PBE+D3(BJ) gives a sheet of Sb2Te3 (+0.5% biaxial strain in its plane) a theoretical smallest valence-to-conduction band gap at the same k-point of 0.865 eV.

GGA-PBE predicts that orthorhombic niobium pentoxide [Pmm2, no. 25] has a theoretical smallest valence-to-conduction band gap at the same k-point of 2.152 eV. As measured, Nb2O5 (orthorhombic T-phase, Pbam) has a band gap of 3.42 eV (powder, UV-vis spectroscopy).

PBE+D3(BJ) gives InGaN2 [P-4m2] (+2% uniaxial strain along [100], other dimensions held) (remark: doubtful: the gap is so narrow that the bands may be crossed or inverted) a theoretical smallest valence-to-conduction band gap at the same k-point of 0.093 eV. Measurements on In0.5Ga0.5N (alloy, wurtzite, P63mc) find a band gap of 1.75 eV (film, 295 K, optical absorption).

HSE06@PBE gives monoclinic Pb2ZrGeN4 [Cm, no. 8] a theoretical smallest valence-to-conduction band gap at the same k-point of 3.058 eV.